DFT results

orthorhombic AsO3Sb [Pna2_1, no. 33]
functional: r2SCAN+rVV10, at 0 K, by one route
spontaneous polarisation: 65.3 μC/cm²

Pd2ZrTl [Fm-3m]
functional: DFT (r2SCAN)
energy of formation: -0.52 eV per atom

Cs2BrClF2 [Cmmm]
functional: DFT (r2SCAN)
static permittivity: 9.8

rhombohedral Cl2HK [R-3m, no. 166]
functional: r2SCAN+rVV10
density: 1.54 g/cm³
energy above competing phases: 55 meV/atom
cohesive energy: 2.91 eV/atom

tetragonal AuBr2ClCs [I4/mmm, no. 139]
functional: r2SCAN+rVV10
density: 5.47 g/cm³
energy above competing phases: -3 meV/atom
cohesive energy: 2.90 eV/atom

cubic Ac2AlCoO6 [Fm-3m, no. 225]
functional: r2SCAN+U
energy of formation: -3.11 eV per atom

MnBr3 [P-1]
functional: hybrid DFT (HSE06)
calculated least direct gap: 1.61 eV

cubic BaBi8La7 [Fm-3m, no. 225]
functional: r2SCAN with the coupling to phonons
Sommerfeld coefficient γ in r2SCAN: 13.33 mJ/(mol K²)

CsBaLaF6 [I4mm]
functional: DFT (r2SCAN)
remark: without LO-TO splitting
top optical phonon: 369 cm⁻¹

tetragonal CaCdGe2N4 [I-4, no. 82]
functional: hybrid DFT (HSE06)
calculated least direct gap: 2.77 eV
density: 5.56 g/cm³
energy above competing phases: 43 meV/atom

LiTlHPO3 [P31c]
functional: r2SCAN+rVV10
volume: 14.6 Å³ per atom
expt.: LiTlHPO3 (C2): volume = 13.84 Å³/atom (diffraction)

tetragonal P2ThY [P4/mmm, no. 123]
functional: DFT (PBEsol)
density: 6.79 g/cm³
states at Fermi level: 0.35 per eV per atom

orthorhombic Na2O4U [Cmmm, no. 65]
functional: DFT (r2SCAN)
density: 5.11 g/cm³
energy above competing phases: 56 meV/atom
cohesive energy: 5.47 eV/atom
expt.: density = 5.71 g/cm³ (orthorhombic)

Li2GeSiO5 [Cm]
functional: DFT (r2SCAN)
energy of formation: -2.33 eV per atom

triclinic F24Lu4Na7Rb5 [P1, no. 1]
functional: DFT (r2SCAN)
remark: without LO-TO splitting
top optical phonon: 524 cm⁻¹

tetragonal AlGe2Y2 [P4/mbm, no. 127]
functional: PBEsol, quasi-harmonic to first order
mean linear thermal expansion at 300 K by PBEsol: 14.9 10⁻⁶/K
mean linear thermal expansion from 300 to 1000 K by PBEsol: 15.9 10⁻⁶/K
mean Grüneisen parameter at 300 K by PBEsol: 1.88
thermal pressure coefficient at 300 K by PBEsol: 3.61 MPa/K

monoclinic As2O5Ti [Cc, no. 9]
functional: r2SCAN+rVV10
volume: 17.8 Å³ per atom

monoclinic BaN2 [C2/c, no. 15]
functional: r2SCAN+rVV10
density: 5.05 g/cm³
states at Fermi level: 0.47 per eV per atom

rhombohedral As2S2Ti [R-3m, no. 166]
functional: anisotropic Eliashberg theory in PBEsol
superconducting temperature by anisotropic Eliashberg theory: 0.0 K

hexagonal BCsPd3 [P6/mmm, no. 191]
functional: DFT (r2SCAN)
net moment: 0.00 μB per atom

zinc-blende AlP [F-43m]
functional: DFT (r2SCAN)
electron-phonon coupling λ with 0.1 holes per atom in r2SCAN: 0.40
logarithmic mean energy of the phonons that couple with 0.1 holes per atom in r2SCAN: 22.9 meV
superconducting temperature by anisotropic theory with 0.1 holes per atom in r2SCAN: 0.9 K
superconducting temperature with 0.1 holes per atom in r2SCAN: 0.9 K

Li4Cr3MoO8 [R-3m]
functional: r2SCAN+U
density: 4.64 g/cm³
energy above competing phases: 15 meV/atom

cubic InRh2Zn [Fm-3m, no. 225]
functional: DFT (r2SCAN)
energy of formation: -0.51 eV per atom

rhombohedral Cu3K3P2 [R-3m, no. 166], carriers: electrons
functional: a thermal average over PBEsol's bands (fitted to HSE06's)
electrons' conductivity mass: 0.44 mₑ

trigonal CaIn7Sn [P3m1, no. 156]
functional: r2SCAN, from the optical spectrum
plasma energy of the free electrons: 5.32 eV

chalcopyrite AgFeSe2
functional: DFT (r2SCAN)
hole mass in the heaviest direction: 1.00 mₑ
holes' distance to the next band at their edge: 0.15 eV
electrons' least distance to the next band, among the states near their edge: 0.07 eV
holes' least distance to the next band, among the states near their edge: 0.06 eV

tetragonal SiTeZr [P4/nmm, no. 129]
functional: rev-vdW-DF2
energy of formation: -0.83 eV per atom

rhombohedral AsSeSn2 [R-3m, no. 166]
functional: DFT (PBEsol)
energy of formation: -0.23 eV per atom

tetragonal N6Sr [I4_1/amd, no. 141]
functional: DFT (r2SCAN)
net moment: 0.00 μB per atom

CdSn9Sb2O24 [P2]
functional: DFT (r2SCAN)
electronic permittivity by r2SCAN: 4.27

rhombohedral AgBr6InMg [R3, no. 146]
functional: optB86b-vdW
density: 4.78 g/cm³
energy above competing phases: -3 meV/atom

rhombohedral Ca3P4Y5 [R3m, no. 160]
functional: DFT (r2SCAN)
volume: 29.6 Å³ per atom